CdPtCl$_6$ (cadmium platinum chloride) (No. 148); SevenNet-l3i5 (machine-learned potential); lowest ω$_{opt}$(Γ) (< 0 if imaginary): 68.59 1/cm
Mo$_2$SSe$_3$ (No. 187), -1.5% biaxial strain in the (0001) plane; GFN1-xTB (tight binding) (remark: doubtful: it relaxed to a cell whose proportions differ from the given one's by over 8%); cell volume per atom: 19.1 Å³ per atom
AgBiGe$_2$P$_4$ (No. 82); PET-OMat-S (machine-learned potential); E$_{form}$: 0.10 eV per atom
SiO$_2$ (No. 182), +1.2% biaxial strain in the (10-10) plane; GLLB-SC; calculated minimum direct band gap: 9.823 eV [experiment: unstrained SiO2 (P42/mnm): optical gap 8.75 eV (single crystal, 290 K, optical absorption threshold)]
Ni (Fm-3m), no spin; PBEsol; total energy minus that of the run with ferromagnetic starting moments: 50.72 meV per Ni atom
Nb$_2$S$_3$Se (No. 156); GFN1-xTB (tight binding); cell volume per atom: 16.5 Å³ per atom
V$_2$Se$_3$Te (No. 31); PBE+D3(BJ); E$_{form}$: -0.58 eV per atom
IrSe$_2$ (iridium selenide) (No. 164), +2.4% biaxial strain in the (0001) plane; rev-vdW-DF2; density of states at the Fermi level: 0.673 states/eV per atom; average Fermi velocity: 3.811 10⁵ m/s; energy difference ΔE with respect to the unstrained lattice: 13.88 meV atom⁻¹; mean in-plane stress σ$_∥$ (positive = tensile): 4.393 GPa
BaSrZr$_2$O$_6$ (barium strontium zirconium oxide) (No. 65); LDA (remark: doubtful: it includes the strain energy of another functional's geometry); E$_{form}$: -3.64 eV per atom
Gd2HfO5 (Cmcm); PBE+U; maximum atom-resolved spin moment: 6.840 μB
intermetallic ScNi$_5$ (No. 191), +2.4% biaxial strain in the (10-10) plane, other dimensions held; PBE; magnetic moment: 0.26 Bohr magnetons per atom
CdGa$_2$S$_4$ (cadmium gallium sulfide) (No. 227), on the lattice of CdAl2S4; LDA; harmonic mean of the directional hole effective masses: 0.649 m_0 [experiment: unstrained CdGa2S4 (I-4): hole mass 0.59 m_e (single crystal, 10 K, analysis of measured exciton spectra)]